| Crystal | Space group | System | Functional | Calculated E$_g$ [eV] | lab value |
|---|---|---|---|---|---|
| YBiSb$_2$O$_8$ | C2 | - | G0W0 with spin-orbit coupling | 4.29 | - |
| AgGaTe$_2$ (silver gallium telluride) | I$\bar{4}$2d | - | HSE06 | 1.24 | band gap = 1.36 eV |
| BeSiS | Pnma | - | HSE06 | 1.78 | - |
| Na$_2$Ba$_2$Pt | P6$_3$/mmc | non-spin-polarized | r2SCAN+rVV10 | 0.00 | - |
| BaHgOTe | Cmc21 | - | G0W0 with spin-orbit coupling | 1.62 | - |
| CaTe$_3$ | Im$\bar{3}$m | - | r2SCAN | 0.00 | - |
| Al2SiO5 | Imm2 | - | r2SCAN | 4.89 | Al2SiO5 (Pnma): band gap = 9.1 eV (single crystal, XPS valence edge plus core-level electron energy loss onset) |
| KCoTiO4 | C2 | - | HSE06 | 4.03 | - |
| NaCoF3 | Pnma | - | r2SCAN+U | 3.88 | - |
| Pb$_2$SeBr$_2$ | Pnma | - | r2SCAN+rVV10 | 1.81 | - |
| NaInGeTe$_4$ | I$\bar{4}$ | - | HSE06 | 1.57 | - |
| LiB$_3$ | I$\bar{4}$m2 | - | G0W0 with spin-orbit coupling | 1.42 | - |
| KBa2Nb3O10 | Cmcm | - | r2SCAN | 1.90 | - |
| CaAl2P2 | R-3m | - | HSE06 | 0.77 | - |
| Hf2Ru3Si | P63/mmc | - | PBE | 0.00 | - |
| SrZnO2 | P3121 | - | HSE06 | 3.86 | SrZnO2 (Pnma): band gap = 3.95 eV (nanostructure, optical absorption edge) |